{"compound": "tetragonal BaLa2N6Ta2", "space_group": "No. 139", "method": "r²SCAN", "cell volume per atom [A^3/atom]": 16.1}
{"compound": "trigonal manganese antimonate (MnSb2O6)", "space_group": "No. 150", "method": "r2SCAN+U", "cell volume per atom [A^3/atom]": 11.9, "measured": "volume 11.73 Å³/atom (diffraction)"}
{"compound": "Sn5Se6", "space_group": "C2/m", "system": "no spin", "method": "r2SCAN+rVV10", "cell volume per atom [A^3/atom]": 29.9}
{"compound": "orthorhombic Ga2O4Sn", "space_group": "No. 40", "method": "r²SCAN", "cell volume per atom [A^3/atom]": 14.9}
{"compound": "ullmannite-type PdSSb", "method": "r²SCAN", "cell volume per atom [A^3/atom]": 20.3}
{"compound": "inverse Heusler AlCoFe2", "method": "r²SCAN", "cell volume per atom [A^3/atom]": 11.7}
{"compound": "tetragonal B4CaFe4", "space_group": "No. 86", "method": "r²SCAN", "cell volume per atom [A^3/atom]": 10.6}
{"compound": "Ti2V4O9", "space_group": "P-1", "method": "r2SCAN+U", "cell volume per atom [A^3/atom]": 10.3}
{"compound": "orthorhombic Ge5Ni3Pr2", "space_group": "No. 72", "method": "r²SCAN", "cell volume per atom [A^3/atom]": 17.3}
{"compound": "orthorhombic Cu5HgTh", "space_group": "No. 62", "method": "r²SCAN", "cell volume per atom [A^3/atom]": 15.7}
{"compound": "monoclinic C5Ni3Y4", "space_group": "No. 12", "method": "r²SCAN", "cell volume per atom [A^3/atom]": 14.6}
{"compound": "cubic titanium monocarbide", "method": "PBEsol", "cell volume per atom [A^3/atom]": 9.9, "measured": "volume 10.13 Å³/atom (diffraction)"}
{"compound": "monoclinic BiCa2MnO6", "space_group": "No. 14", "method": "HSE06", "cell volume per atom [A^3/atom]": 12.2}
{"compound": "CuGeAsTe", "space_group": "Pmn21", "method": "r2SCAN+rVV10", "cell volume per atom [A^3/atom]": 24.0}
{"compound": "hexagonal Ru3Tc", "space_group": "No. 194", "method": "r²SCAN", "cell volume per atom [A^3/atom]": 13.6}
{"compound": "tetragonal GeS4Zn2", "space_group": "No. 121", "method": "r²SCAN", "cell volume per atom [A^3/atom]": 21.2}
{"compound": "monoclinic Hg3SSe2", "space_group": "No. 9", "method": "r2SCAN+rVV10", "cell volume per atom [A^3/atom]": 27.8}
{"compound": "heideite (FeS4Ti2)", "method": "r²SCAN", "cell volume per atom [A^3/atom]": 16.9}
{"compound": "hexagonal AsBa3P2", "space_group": "No. 189", "method": "r2SCAN+rVV10", "cell volume per atom [A^3/atom]": 34.0}
{"compound": "orthorhombic Co5Fe6Mn", "space_group": "No. 65", "method": "r²SCAN", "cell volume per atom [A^3/atom]": 11.6}
{"compound": "orthorhombic scandium sesquisulfide (Sc2S3)", "space_group": "No. 70", "method": "r²SCAN", "cell volume per atom [A^3/atom]": 21.4}
{"compound": "cubic DyMg", "space_group": "No. 221", "method": "r²SCAN", "cell volume per atom [A^3/atom]": 27.2, "measured": "volume 27.13 Å³/atom (diffraction)"}
{"compound": "tetragonal BeN4Sn2Zn", "space_group": "No. 82", "method": "r²SCAN", "cell volume per atom [A^3/atom]": 12.2}
{"compound": "monoclinic Fe3Ga4V9", "space_group": "No. 6", "method": "r²SCAN", "cell volume per atom [A^3/atom]": 13.0}
{"compound": "Magnéli phase tetravanadium heptoxide", "method": "r²SCAN", "cell volume per atom [A^3/atom]": 10.0, "measured": "volume 10.04 Å³/atom (diffraction)"}
{"compound": "orthorhombic La2MgO4", "space_group": "No. 64", "method": "HSE06", "cell volume per atom [A^3/atom]": 13.7}
{"compound": "ZrMoN2", "space_group": "P63/mmc", "method": "r²SCAN", "cell volume per atom [A^3/atom]": 10.9}
{"compound": "VNiAs", "space_group": "Pnma", "method": "PBEsol", "cell volume per atom [A^3/atom]": 12.6}
{"compound": "tetragonal strontium disulfide (SrS2)", "space_group": "No. 140", "method": "r2SCAN+rVV10", "cell volume per atom [A^3/atom]": 23.6}
{"compound": "tetragonal O2Rb6Te", "space_group": "No. 123", "method": "r²SCAN", "cell volume per atom [A^3/atom]": 39.4}
{"compound": "La2NCl", "space_group": "R-3m", "method": "r²SCAN", "cell volume per atom [A^3/atom]": 22.0}
{"compound": "rhombohedral SnTl4", "space_group": "No. 166", "method": "r2SCAN+rVV10", "cell volume per atom [A^3/atom]": 28.6}